First-principles data

We ran HSE06@PBE on trigonal HgCd₂F₆ [P3̄m1] (biaxial ε_∥ = +3%, (0001) plane) and found that its calculated lowest direct band-gap energy E_dir is 4.023 eV.

We ran HSE06 on trigonal MgPb₂SeTe₂ [P3m1] (at p = 3 GPa) and found that its calculated lowest direct band-gap energy E_dir is 0.985 eV.

When hexagonal Sn₂SrPbO₆ [P6̄m2] is calculated with PBEsol, the calculated lowest direct band-gap energy E_dir is 2.518 eV.

When trigonal GaInN₂ [P3m1] is calculated with GW (G₀W₀@PBEsol), the calculated lowest direct band-gap energy E_dir is 0.998 eV. As measured, In0.5Ga0.5N (alloy, wurtzite, P63mc) has a band gap of 1.75 eV (film, 295 K, optical absorption).